Computed values

Within GGA-PBEsol, Co2NiRuAl4 [#25] is found to have a volume of 11.9 Å³/atom.

Within rev-vdW-DF2, IrRuO3 [#221] (remark: doubtful) is found to have a reflectance at 589 nm of 89.03 %, a refractive index at 589 nm of 0.417, an extinction coefficient at 589 nm of 3.635, a refractive index at 193 nm of 1.903 and an extinction coefficient at 193 nm of 1.792.

Within r2SCAN meta-GGA, Hf5TaVC3 [#156] (under 3 GPa pressure) is found to have a change in volume of -2.081 %.

Al3BAs4 [#160] was studied in GGA-PBEsol, where its hole mass (harmonic mean over directions) equals 0.173 m_e.

Au2HgSiS3Se [Cm] was studied in GGA-PBEsol (remark: doubtful: the gap is so narrow that the bands may be inverted), where its hole mass (harmonic mean over directions) equals 0.350 m_e.

CaY2O4 [#227] was studied in DFT-LDA, where its volume equals 15.1 Å³/atom.

Within MACE-MPA-0 (machine-learned potential), Sc2Rh4TlAl [#123] is found to have an elastic constant C44 of 90.54 GPa, a Poisson's ratio (Hill average) of 0.325, a longitudinal speed of sound in a polycrystal of 5.036 km/s, a transverse speed of sound in a polycrystal of 2.565 km/s and an elastic Debye temperature of 338.6 K.

Sr2CuPd3P4 [P-4m2] was studied in r2SCAN meta-GGA, where its formation energy equals -0.79 eV/atom.

PbH3Br [#36] was studied in r2SCAN-L, where its hole mass (harmonic mean over directions) equals 1.394 m_e.

BaCd4GeSi2 [P4/mmm] was studied in r2SCAN meta-GGA, where its density of states within about 0.2 eV of the Fermi level equals 0.232 states/eV per atom, its shear modulus (Hill average) equals 27.84 GPa, its Young's modulus (Hill average) equals 71.81 GPa, its elastic constant C11 equals 86.00 GPa, its elastic constant C12 equals 38.08 GPa and its elastic constant C13 equals 44.39 GPa.

Within DFT-LDA, C4Se6 [#14] (remark: doubtful: it includes the strain energy of another functional's geometry) is found to have a formation energy of 0.67 eV/atom.

Within HSE06 hybrid DFT, UCu2Si2 [#129] ((100) in-plane biaxial strain of +2%) is found to have a magnetic moment of 0.43 μB/atom. Experimentally, UCu2Si2 (I4/mmm) has a net moment of 0.35 μB/atom (at 2 K, by magnetisation measurements, on a single crystal).